Simulation summary

## orthorhombic Ag2BaS4Si in I222, no. 23
AFQMC on the volume (with the RPA's size correction) results
V_0 (AFQMC): 22.69 Å3/atom
AFQMC volume correction: -2.1 %

## tetragonal AgKSe in P4/nmm, no. 129
AFQMC on the volume (with the RPA's size correction) results
V_0 (AFQMC): 25.53 Å3/atom
AFQMC volume correction: 0.6 %
measured: volume = 25.84 Å³/atom (diffraction)

## chalcopyrite AlCuSe2
AFQMC on the volume (with the RPA's size correction) results
V_0 (AFQMC): 21.66 Å3/atom
AFQMC volume correction: 1.4 %
auxiliary-field QMC bulk modulus B: 72 GPa
measured: volume = 21.54 Å³/atom (diffraction), bulk modulus = 84 GPa (chalcopyrite)

## Mg(BF4)F in C2/c
AFQMC on the volume (with the RPA's size correction) results
V_0 (AFQMC): 11.66 Å3/atom
AFQMC volume correction: 3.7 %

## ZnAl2GeN4 in Pmn21
AFQMC on the volume (with the RPA's size correction) results
V_0 (AFQMC): 10.98 Å3/atom
AFQMC volume correction: 1.0 %
auxiliary-field QMC bulk modulus B: 206.4 GPa

## tetragonal BeHg3Te4 in I-42m, no. 121
AFQMC on the volume (with the RPA's size correction) results
V_0 (AFQMC): 30.63 Å3/atom
AFQMC volume correction: -1.3 %
auxiliary-field QMC bulk modulus B: 54 GPa

## orthorhombic O5TeZn2 in Cmcm, no. 63
AFQMC on the volume (with the RPA's size correction) results
V_0 (AFQMC): 12.30 Å3/atom
AFQMC volume correction: -0.2 %
auxiliary-field QMC bulk modulus B: 151.5 GPa

## tetragonal GeO4Zr in I41/a, no. 88
AFQMC on the volume (with the RPA's size correction and r2SCAN's curve) results
V_0 (AFQMC): 10.39 Å3/atom
auxiliary-field QMC bulk modulus B: 240 GPa
measured: volume = 10.41 Å³/atom (diffraction), bulk modulus = 238 GPa

## tetragonal BeP2Sn in I-42d, no. 122
AFQMC on the volume (with the RPA's size correction) results
V_0 (AFQMC): 19.58 Å3/atom
AFQMC volume correction: -1.5 %
auxiliary-field QMC bulk modulus B: 83 GPa

## orthorhombic Al2GeMgN4 in Pmn21, no. 31
AFQMC on the volume (with the RPA's size correction) results
V_0 (AFQMC): 11.14 Å3/atom
AFQMC volume correction: 0.9 %
auxiliary-field QMC bulk modulus B: 186.7 GPa

## rhombohedral AlCOY in R-3m, no. 166
AFQMC on the volume (with the RPA's size correction and r2SCAN's curve) results
V_0 (AFQMC): 13.39 Å3/atom
auxiliary-field QMC bulk modulus B: 163.5 GPa

## orthorhombic Al2GaN3 in Cmc21, no. 36
AFQMC on the volume (with the RPA's size correction) results
V_0 (AFQMC): 10.82 Å3/atom
AFQMC volume correction: 0.9 %
auxiliary-field QMC bulk modulus B: 203.7 GPa

## trigonal GaO3Si in P-31m, no. 162
AFQMC on the volume (with the RPA's size correction and r2SCAN's curve) results
V_0 (AFQMC): 11.50 Å3/atom
auxiliary-field QMC bulk modulus B: 159.6 GPa

## rock-salt PoSr
AFQMC on the volume (with the RPA's size correction) results
V_0 (AFQMC): 39.28 Å3/atom
AFQMC volume correction: -2.6 %
measured: volume = 39.23 Å³/atom (diffraction)

## tetragonal Cs3F6Y in I4/mmm, no. 139
AFQMC on the volume (with the RPA's size correction) results
V_0 (AFQMC): 24.63 Å3/atom
AFQMC volume correction: -2.6 %
measured: volume = 23.21 Å³/atom (diffraction)

## NaCuS2 in Cccm
AFQMC on the volume (with the RPA's size correction) results
V_0 (AFQMC): 17.52 Å3/atom
AFQMC volume correction: -0.8 %

## orthorhombic AlH8Li5 in Cmmm, no. 65
AFQMC on the volume (with the RPA's size correction) results
V_0 (AFQMC): 8.98 Å3/atom
AFQMC volume correction: -1.0 %

## KClO4 in Pnma
AFQMC on the volume (with the RPA's size correction and r2SCAN's curve) results
V_0 (AFQMC): 14.51 Å3/atom
measured: volume = 14.80 Å³/atom (120 K, diffraction)